Simulation summary

monoclinic Ag<sub>2</sub>CdS<sub>3</sub>SeSi in Cm, #8; evGW0; calculated band gap E<sub>g</sub> 2.18 eV
hexagonal GaInSe<sub>3</sub> in P6<sub>1</sub>, #169; r2SCAN meta-GGA; calculated band gap E<sub>g</sub> 1.88 eV
CrBe8Ge3Si4P16 in I-4; HSE06 hybrid DFT; calculated band gap E<sub>g</sub> 1.00 eV
Ba2NdTaO6 in Fm-3m; DD-r²SCANH (remark: 4f levels left out); calculated band gap E<sub>g</sub> 5.82 eV
cubic BeHg<sub>3</sub>Te<sub>4</sub> in P-43m, #215; r²SCAN+rVV10; calculated band gap E<sub>g</sub> 0.50 eV
tetragonal CeO<sub>8</sub>Zr<sub>3</sub> in I-42m, #121; r2SCAN meta-GGA; calculated band gap E<sub>g</sub> 2.48 eV
trigonal Ba<sub>8</sub>O<sub>48</sub>Pt<sub>8</sub>Te<sub>7</sub>W in P312, #149; r²SCANh; calculated band gap E<sub>g</sub> 3.32 eV
trigonal Cl<sub>4</sub>I<sub>3</sub>Nb<sub>3</sub>Te in P3m1, #156; DD-r²SCANH with spin-orbit coupling; calculated band gap E<sub>g</sub> 1.67 eV
orthorhombic O<sub>2</sub>SnSr in Pmmn, #59; G0W0 with spin-orbit coupling; calculated band gap E<sub>g</sub> 2.39 eV
orthorhombic Ag<sub>2</sub>CdGeS<sub>4</sub> in Pmn2<sub>1</sub>, #31; HSE06 hybrid DFT; calculated band gap E<sub>g</sub> 1.78 eV [experiment: Ag2CdGeS4 (Pna21): band gap = 2.32 eV (UV/vis/NIR diffuse reflectance)]
Sr3Hf2O7 in Cmc21; r2SCAN meta-GGA; calculated band gap E<sub>g</sub> 4.79 eV
Bi2Sn2Te5 in P-3m1; HSE06 hybrid DFT; calculated band gap E<sub>g</sub> 0.56 eV
tetragonal As<sub>4</sub>GeSnZn<sub>2</sub> in I-4, #82; HSE06 hybrid DFT; calculated band gap E<sub>g</sub> 0.95 eV
cubic O<sub>8</sub>Pb<sub>6</sub>Sn in F-43m, #216; HSE06 hybrid DFT; calculated band gap E<sub>g</sub> 3.20 eV
scheelite-type KO<sub>4</sub>Tc in I4<sub>1</sub>/a, #88; HSE06 hybrid DFT; calculated band gap E<sub>g</sub> 4.72 eV
CaSn(BO3)2 in R-3; DD-r²SCANH with spin-orbit coupling; calculated band gap E<sub>g</sub> 7.77 eV
tetragonal HgNa<sub>2</sub>SiTe<sub>4</sub> in I-42m, #121; an optimally tuned hybrid with spin-orbit coupling; calculated band gap E<sub>g</sub> 0.97 eV
tetragonal CdCu<sub>2</sub>S<sub>4</sub>Si in I-42m, #121; HSE06 hybrid DFT; calculated band gap E<sub>g</sub> 2.33 eV [experiment: CdCu2S4Si (wurtz-stannite, Pmn21): band gap = 2.45 eV (300 K, indirect)]
monoclinic CdS<sub>3</sub>Zn<sub>2</sub> in Cc, #9; HSE06 hybrid DFT; calculated band gap E<sub>g</sub> 2.82 eV
Sr7PbTa16O48 in Cm; r²SCANh; calculated band gap E<sub>g</sub> 4.22 eV
tetragonal BeCd<sub>4</sub>S<sub>5</sub> in I-4, #82; DD-RSH-CAM with spin-orbit coupling; calculated band gap E<sub>g</sub> 3.15 eV
rhombohedral Ga<sub>3</sub>NO<sub>3</sub> in R-3m, #166; r²SCAN+rVV10; calculated band gap E<sub>g</sub> 2.40 eV
rhombohedral Ca<sub>7</sub>O<sub>38</sub>SiTa<sub>12</sub> in R3, #146; r2SCAN meta-GGA; calculated band gap E<sub>g</sub> 3.21 eV
tetragonal Ag<sub>16</sub>CGe<sub>7</sub>Mg<sub>8</sub>O<sub>32</sub> in I-4, #82; HSE06 hybrid DFT; calculated band gap E<sub>g</sub> 1.97 eV